With LDA, we obtain for ZrGe$_{2}$O$_{6}$ [Pbcn] a density of 6.34 g/cm³ and an energy above competing phases of 24 meV/atom.
With r2SCAN+rVV10, we obtain for Ca$_{2}$MgBi$_{2}$ [Cmc2$_{1}$] a volume of 31 Å³ per atom.
With r2SCAN, we obtain for the Co$_{4}$Ir(121) surface [I4/m] a work function of 5.1 eV.
In experiments on Sc3Co2Ge3 (Cmcm), the volume is 16.76 Å³/atom (diffraction). With r2SCAN, we obtain for Sc$_{3}$Co$_{2}$Ge$_{3}$ [Cmcm] a volume of 16 Å³ per atom.
Calculations on Cs2CaF4 [I4/mmm] with r2SCAN+U, at the ground state's structure yield an estimated depth of Ce³⁺'s 5d level below the conduction band of 1.11 eV.
With HSE06, we obtain for SrLa$_{4}$Si$_{3}$O$_{13}$ [P6$_{3}$] a computed least direct gap of 6.47 eV and a computed band gap with spin-orbit coupling of 6.47 eV.
With r2SCAN, we obtain for inverse spinel Zn2SnO4 [Imma] a volume of 12 Å³ per atom.
With r2SCAN, we obtain for HfMnFe4 [F-43m] a formation energy of -0.1 eV per atom.
With r2SCAN, we obtain for ThCu$_{2}$Al$_{5}$ [Immm] a magnetic moment of 0.0 μB per atom.
With r2SCAN, we obtain for the (111) surface of Ta2MoBe2 [P4/mbm] a surface energy of 3.1 J/m².
With G₀W₀@r2SCAN, we obtain for TiGeO$_{4}$ [Cmmm] a computed band gap by G0W0 of 3.19 eV.
With r2SCAN, we obtain for Pt$_{7}$ZnGe$_{2}$ [I4/mmm] a formation energy of -0.4 eV per atom.
With r2SCAN, we obtain for a neutral vacant zinc site in ZnSe (Zn-rich) a formation energy of 3.7 eV.
With r2SCAN, we obtain for a neutral vacant oxygen site in double perovskite La$_{2}$CoIrO$_{6}$ a change of the net moment by a vacancy of 0.00 μB.
Calculations on α-Sr$_{3}$(PO$_{4}$)$_{2}$ with HSE06 yield a computed least direct gap of 7.71 eV.
Calculations on hexagonal InGaO$_{3}$ [P6$_{3}$/mmc] with r2SCAN+rVV10 yield a density of 6.76 g/cm³, an energy above competing phases of -6 meV/atom and a cohesive energy of 4.88 eV/atom.
With r2SCAN, we obtain for Ti$_{2}$Cr$_{2}$C$_{3}$ [R-3m] a formation energy of -0.6 eV per atom.
Calculations on the Ta$_{3}$SiC(130) surface [Cmcm] with the study of adsorption in HSE06+D4 (starting from r2SCAN's structures) yield an adsorption energy of H by HSE06+D4 of -0.96 eV.
With r2SCAN, we obtain for the (01-13) surface of Ba3La2O6 [P-3m1] an ionization energy of 3.9 eV.
Calculations on double perovskite Ca$_{3}$TeO$_{6}$ with r2SCAN+rVV10 yield a shear modulus of 70 GPa and a Young's modulus of 179 GPa.
With r2SCAN, we obtain for Y4Bi2O [I4/mmm] a volume of 25 Å³ per atom.
Calculations on Mg$_{2}$Mn$_{2}$Nb$_{2}$O$_{9}$ [P-3c1] with r2SCAN yield a bulk modulus of 159 GPa.
Calculations on the Sc$_{4}$SnO(10-1) surface [C2/c] with r2SCAN yield a surface energy of 1.2 J/m².
Calculations on the Mg$_{4}$Hg$_{3}$Sn(111) surface [P4/mmm] with r2SCAN yield a surface energy of 0.6 J/m².